First-principles data

1. rhombohedral ordered Mg0.2Cd0.8Se (R3m), under biaxial strain of -1.2% in the (0001) plane: r²SCAN volume per atom 27.9 Å³/atom
2. hexagonal LiO (P63/mmc), -0.8% biaxial strain in the (0001) plane: HSE06+BSE binding energy of the first direct exciton 2.525 eV, excitation energy of the lowest-lying bright excitonic state 3.538 eV
3. trigonal SrVZnF6 (P312): PBEsol net magnetic moment μ 0.33 μ_B/atom
4. SrPb2Te3 (P-3m1): PBEsol elastic constant C13 32.94 GPa, elastic constant C33 60.72 GPa, elastic constant C44 38.36 GPa, Poisson's ratio νH in the Hill approximation 0.262, polycrystalline longitudinal elastic wave velocity vl 3.204 km s⁻¹, polycrystalline shear wave velocity 1.820 km s⁻¹
5. orthorhombic ordered GaP0.25As0.5Sb0.25 (Pmm2): HSE06 (remark: doubtful) effective mass of electrons 0.07 m_0
6. Hf3Ru2Pd (P4/mmm): PBEsol volume per atom 16.9 Å³/atom
7. cubic ordered Ti3Al0.5Ga0.5C (Fm-3m): PET-OMAD-S (machine-learned potential) volume per atom 14.1 Å³/atom
8. rhombohedral MoTa2VC3 (R3m): SevenNet-0 (machine-learned potential) volume per atom 11.7 Å³/atom
9. Ca2Ge3O8 (C2/m): PBEsol volume per atom 11.6 Å³/atom
10. rhombohedral TiAlO3 (R-3), under biaxial strain of +0.5% in the (0001) plane: r²SCAN+D3(BJ)-ATM average DOS within approximately ±0.2 eV of the Fermi level 0.393 states/eV per atom, spin polarization near EF 100 %, largest on-site spin moment 0.731 μ_B, strain-induced change in total energy 0.695 meV/atom, mean in-plane stress (negative in compression) 2.267 GPa
11. CsTaF3 (Pm-3m): PBEsol+D3(BJ)-ATM (remark: doubtful: a missing or small moment may come from starting with too little spin, or none) theoretical Eg 0.00 eV
12. trigonal LaScPt2Ga2 (P-3m1): SCAN+rVV10 ΔHf -1.30 eV atom⁻¹
13. tetragonal ordered AlP0.5As0.5 (P-4m2), pressurized to 2 GPa: PET-MAD-S 1.6 (machine-learned potential) volume per atom 21.1 Å³/atom
14. hexagonal ordered LuCl1.5I1.5 (P-6), in the La2Cl3I3 lattice: HSE06 theoretical direct band gap 4.056 eV
15. cubic ScPtSn (F-43m): LDA ΔHf -1.06 eV atom⁻¹
16. orthorhombic RbKAlF5 (Pmmm): r²SCAN+D3(BJ) (remark: without LO-TO splitting) maximum zone-center phonon frequency (no LO-TO splitting) 638 cm-1
17. chalcopyrite AgInSe2 (I-42d): r²SCAN mass density 5.627 g/cm^3, average nearest-neighbor distance 2.621 Å, length of lattice vector a 6.151 Å, lattice parameter c 11.87 Å, average distance between Ag and its 4 nearest neighbours 2.658 Å; vs expt.: density 5.81 g/cm³ (chalcopyrite, X-ray), a = 6.092, c = 11.64 Å (chalcopyrite)
18. NiAs-type RhBi (P63/mmc): PET-OMAD-S (machine-learned potential) volume per atom 20.6 Å³/atom; vs expt.: volume 20.55 Å³/atom (diffraction)
19. cubic InAuSn (F-43m): PET-OMat-S (machine-learned potential) bulk modulus B0 51 GPa
20. 1T-TiSe2 (P-3m1), -2.4% uniaxial strain along [1-100]: HSE06+D3(BJ) average DOS within approximately ±0.2 eV of the Fermi level 0.134 states/eV per atom
21. trigonal Ga5AlAs2Sb4 (P3m1): r²SCAN50 theoretical Eg 2.48 eV
22. trigonal Si5Sn (P3m1): PET-OMAD-S (machine-learned potential) ΔHf 0.10 eV atom⁻¹
23. tetragonal ScAl2Si (I4/mmm): HSE06 volume per atom 16.7 Å³/atom
24. trigonal ordered ZnSe0.5Te0.5 (P3m1): PBEsol directionally averaged hole effective mass (harmonic mean) 0.205 m_0, VRH shear modulus G 25.12 GPa, Hill-averaged Young's modulus 65.57 GPa, elastic constant C11 91.16 GPa, elastic constant C12 41.59 GPa
25. CoAsO4 (C2/m), at 2 GPa: rVV10 volume per atom 10.3 Å³/atom
26. tetragonal CdGa2S4 (P-42m): HSE06 theoretical direct band gap 2.910 eV; vs expt.: CdGa2S4 (thiogallate, I-4): smallest direct gap 3.25 eV (300 K, forbidden transition, optical)
27. trigonal Mn2AlSi2 (P-3m1): rMS-RPBEl (remark: not the ground state) average DOS within approximately ±0.2 eV of the Fermi level 0.441 states/eV per atom, spin polarization near EF -50.58 %, largest on-site spin moment 2.197 μ_B
28. tetragonal AgHg2AlTe4 (I-42m): evGW0@r²SCAN theoretical Eg 0.90 eV
29. trigonal ordered Mg0.5Hg0.5Te (P3m1): PBEsol elastic constant C33 62.99 GPa, elastic constant C44 10.24 GPa, Poisson's ratio νH in the Hill approximation 0.357, polycrystalline longitudinal elastic wave velocity vl 3.068 km s⁻¹, polycrystalline shear wave velocity 1.447 km s⁻¹, Debye temperature from elastic constants 149.6 K
30. PdCuAl2 (Fm-3m): SevenNet-0 (machine-learned potential) volume per atom 14.0 Å³/atom
31. SrTlO6I (P312): LDA ⟨ε∞⟩ 3.824, directionally averaged long-wavelength refractive index 1.956
32. GaAlBAs3 (P3m1): LC-ωPBE theoretical direct band gap 5.837 eV